Simulation summary

## Co4CdIn3 [P4/mmm]
r2SCAN meta-GGA results
density of states within about 0.2 eV of the Fermi level: 0.530 states/eV per atom
shear modulus (Hill average): 72.25 GPa
Young's modulus (Hill average): 186.6 GPa
elastic constant C11: 211.3 GPa
elastic constant C12: 120.6 GPa
elastic constant C13: 115.8 GPa

## Cu2Sb-type MnAlGe [P4/nmm]
optB88-vdW results
density of states within about 0.2 eV of the Fermi level: 0.547 states/eV per atom
spin polarisation near the Fermi level: -53.72 %
largest spin moment on one atom: 1.735 μB
observed: ordered moment 1.4 μB (powder, for Mn, neutron diffraction)

## Ag2BiTlSe4 [C2/m]
r2SCAN meta-GGA results
volume: 24 Å³ per atom

## La2WO6 [Pmn21], -2.25% biaxial strain in the (001) plane
r2SCAN meta-GGA results
remark: without LO-TO splitting
highest zone-center phonon frequency: 897 cm⁻¹

## H4PbAsCl3 [R3]
PET-MAD-S 1.6+D3(BJ) (machine-learned potential) results
lowest optical phonon at the zone centre (negative if imaginary): -151.3 cm⁻¹

## In2Al2PAs3 [Cmm2], +3% biaxial strain in the (001) plane
HSE03 results
computed smallest direct gap: 1.430 eV

## 4H-SiC [P63mc], +1.5% shear strain between [1-100] and [11-20]
GFN1-xTB (tight binding) results
hole mass (harmonic mean over directions): 1.068 m_e
energy relative to the unstrained cell: 1.085 meV/atom
shear stress: 2.054 GPa
observed: unstrained SiC (4H, P63mc): hole mass 1 m_e (300 K)

## In2AlGaP2As2 [P1]
HSE06 hybrid DFT results
formation energy: -0.4 eV per atom

## Cs4Se2TeS3 [Cc], P1 order with 62% unlike pairs
LC-ωPBE results
remark: doubtful: a label or description may not fit the structure that was computed
computed band gap: 6.9 eV

## CrIBr2 [C2], spins ferromagnetic
TASK results
net magnetic moment: 0.8 μB per atom

## C8H10BrNO [P-1]
HSE06+D3 results
computed smallest direct gap: 3.807 eV

## Ir5Ag [P4/mmm], on the lattice of Ir5Cu
optPBE-vdW results
density of states within about 0.2 eV of the Fermi level: 0.936 states/eV per atom
shear modulus (Hill average): 173.1 GPa
Young's modulus (Hill average): 446.4 GPa
elastic constant C11: 605.6 GPa
elastic constant C12: 195.4 GPa
elastic constant C13: 269.2 GPa

## Na3SeO4F [I4/mcm]
HSE06 hybrid DFT results
volume: 13 Å³ per atom

## Mg3VNi4 [R-3m], -0.8% uniaxial strain along [11-20]
r2SCAN meta-GGA results
density of states within about 0.2 eV of the Fermi level: 0.747 states/eV per atom
energy relative to the unstrained cell: 0.392 meV/atom
uniaxial stress, positive in tension: -1.161 GPa

## orthorhombic AgCNS
DFT (PBEsol) results
mean electron effective mass: 0.64 electron masses

## SrCd2InGe [I4mm]
r2SCAN meta-GGA results
remark: doubtful
volume: 26 Å³ per atom

## C4H5F2NO2 [P21/c], at 4.5 GPa
r2SCAN+D3(BJ) results
lattice constant a: 8.786 Å
lattice constant b: 4.841 Å
lattice constant c: 9.971 Å
density: 2.154 g/cm³
mean distance to the nearest neighbour: 1.175 Å
shortest distance from C to its first shell of neighbours: 1.081 Å
observed: C4H5F2NO2 (P21/c): a = 9.27, b = 5.338, c = 10.816 Å (single crystal, 293 K, single-crystal X-ray diffraction, on the paper's own axes)

## HgZnO2 [R-3m], -2.4% biaxial strain in the (10-10) plane
optB88-vdW results
remark: doubtful: a label or description may not fit the structure that was computed
computed band gap: 1.0 eV

## LuScGa2O6 [P-3]
r2SCAN meta-GGA results
hole mass (harmonic mean over directions): 1.580 m_e

## Pb2MgZnTe4 [Pmmm]
DFT (PBEsol) results
formation energy: -0.3 eV per atom

## Cu2Te (copper(I) telluride) [Cmcm], +1% biaxial strain in the (010) plane
HSE06+D3(BJ) results
computed band gap: 0.0 eV
observed: unstrained Cu2Te (phase not stated): band gap 1.04 eV (300 K, indirect)

## SnGaBO4 [Pnma]
GW (G0W0@r2SCAN) results
computed band gap: 4.5 eV

## In2Al5As4P3 [R3m], at 0.5 GPa
HSE06 hybrid DFT results
computed band gap: 1.5 eV

## Au4TeO5 [I4mm]
HSE06 hybrid DFT results
computed band gap: 0.0 eV